First-principles data

## NbS2 (P63/mmc, #194), isolated sheet, number of layers: 1
PBE+D3(BJ) results
cleaving energy: 0.6 J m-2

## Zn2NCl (Pna21, #33), (010) surface plane, 10.9 Å thin film
DFT (PBEsol) results
⟨dNN⟩: 1.974 Å
vertical distance between the film's topmost and bottommost nuclei: 9.554 Å
shortest interatomic distance d_min: 1.810 Å

## ordered Cd0.25Zn0.75O (P3m1, #156)
DFT-LDA results
remark: doubtful: it includes the strain energy of another functional's geometry
E_f: -1.4 eV per atom

## NaH (I4/mmm, #139), neutral Na monovacancy, H-rich chemical potentials, 32 atoms per supercell, biaxial ε∥ = +1% in (001)
SevenNet-l3i5+D3(BJ) (machine-learned potential) results
formation energy E_f: 1.5 eV

## MgSnP2 (I-42d, #122), neutral Mg monovacancy, supercell of 32 atoms
r2SCAN meta-GGA results
mean outward displacement of first-shell atoms from the defect site: -0.091 Å
maximum host-atom displacement: 0.104 Å

## AgCu3O2, thin (0001)-oriented layer, film thickness ~12 Å, plane indexed on the ordered lattice, Se replacing the outermost O atoms
DFT (PBE) results
calculated band gap: 0.9 eV

## WGeSi (Amm2), neutral Si-on-Ge antisite (next to 2 Ge, 3 Si and 5 W), 24-atom cell, from the pure elements
DFT (PBEsol) results
formation energy E_f: -0.6 eV

## SnWO5 (Pm, #6), vanadium-for-W substitution (site 1 of 2), sublattice concentration 1/4
r2SCAN meta-GGA results
lattice constant a: 6.411 Å
lattice parameter b: 3.750 Å
cell length c: 7.376 Å
average distance from the impurity site to the 6 nearest atoms: 2.012 Å
change in cell volume per atom: -1.077 %

## FeCoPt (Imm2, #44), (100) surface plane, 5.3 Å thin film
DFT (PBEsol) results
specific surface energy: 2.4 J m-2

## CdB4Sn (Pmmm), Li substituting for Cd, 1 in 4
PET-OMAD-S (machine-learned potential) results
energy of substitution: -1.8 eV

## Ti2GaAl (Pmmm), (110) surface, 4.6 Å film
DFT (PBE) results
specific surface energy: 1.7 J m-2

## AlBNSb (R3m, #160)
r2SCAN meta-GGA results
average DOS within approximately ±0.4 eV of the Fermi level: 0.116 states/eV per atom

## ordered Ge0.25Si0.75 (C2, #5), neutral Si antisite on the Ge site, supercell of 24 atoms
DFT (PBEsol) results
mean outward displacement of first-shell atoms from the defect site: -0.034 Å
maximum host-atom displacement: 0.043 Å

## TiSnS3Se (P3m1, #156), neutral Se monovacancy, supercell of 24 atoms
HSE03 results
total magnetization of the cell: 2 Bohr magnetons
largest on-site spin moment: 0.629 Bohr magnetons

## Ga4TeSSe2 (P3m1)
r²SCAN+D3(BJ) results
incompressibility: 31 GPa

## ordered GeSe0.5Te0.5 (Cm, #8), neutral Te antisite on the Se site (site 2 of 3), vs. pure elements, 36 atoms/cell
r2SCAN meta-GGA results
formation energy E_f: 0.3 eV

## ordered Mg0.25Cd0.75S0.5Te0.5 (R3m, #160), (11-20) surface plane, 6.5 Å thin film
r2SCAN meta-GGA results
conduction band minimum below the vacuum level: 3.7 eV

## HfSn3Te8, sheet
HSE06 hybrid DFT results
calculated band gap: 0.0 eV

## ZrV2Si6 (C222)
DFT (PBE) results
average DOS within approximately ±0.4 eV of the Fermi level: 0.367 states/eV per atom

## TiSTe (P3m1, #156), isolated sheet, 4 monolayers
rVV10 results
⟨dNN⟩: 2.559 Å
vertical height h between the lowest and highest atoms: 22.10 Å
average spacing between adjacent layers: 6.325 Å

## TaNO (C2/m, #12), (110) surface plane, 11.1 Å thin film
DFT-LDA results
calculated band gap: 2.1 eV
measured: bulk TaNO (C2/m): optical gap 2.15 eV (roughly, at an unstated temperature)

## KNa2Cl3 (Immm)
r²SCAN+D3(BJ) results
polycrystalline shear wave velocity: 2.565 km/s
θD from elastic constants: 292.2 K

## ordered In0.125Ga0.125Al0.75As (P1, #1)
DFT (PBEsol) results
remark: doubtful
CBM effective mass: 0.10 m0

## MnCdV2O7 (C2, #5)
r2SCAN meta-GGA results
CBM effective mass: 1.96 m0

## B2SbP (P-4m2, #115)
r2SCAN meta-GGA results
mixing energy relative to BSb and BP in the F-43m structure: 146.9 meV atom⁻¹

## Mo2Cr (I4/mmm, #139)
r2SCAN meta-GGA results
average DOS within approximately ±0.2 eV of the Fermi level: 0.641 states/eV per atom
mean magnitude of the group velocity on the Fermi surface: 6.051 10⁵ m/s

## RhCo (P-6m2, #187), at a (0001) biaxial strain of +2%
DFT (PBE) results
average DOS within approximately ±0.4 eV of the Fermi level: 1.233 states/eV per atom
spin polarization P close to the Fermi level: -11.02 %
largest on-site spin moment: 1.895 Bohr magnetons

## CdSiO3 (C2/m, #12)
DFT-LDA results
calculated band gap: 2.0 eV
measured: CdSiO3 (P21/c): band gap 5.1 eV (powder, 10 K, synchrotron UV-VUV luminescence excitation edge)

## Hf2S2SeTe (Pm), Ta substituting for Hf (next to 5 S and 1 Se), 1 in 8
PBE+D3(BJ) results
lattice constant a: 6.206 Å
lattice parameter b: 3.542 Å
cell length c: 12.93 Å
average distance from the impurity site to the 6 nearest atoms: 2.520 Å
change in cell volume per atom: -1.838 %

## ZnCl2 (R-3m, #166), isolated sheet, 3 monolayers
DFT-LDA results
conduction band minimum below the vacuum level: 4.0 eV

## VSn2S2Se4 (C2/m, #12), isolated sheet, number of layers: 1
PBE+D3(BJ) results
E_f: -0.4 eV per atom

## CsCl-type YCu, (110) surface plane, 12.1 Å thin film
PET-OMat-S (machine-learned potential) results
specific surface energy: 0.9 J m-2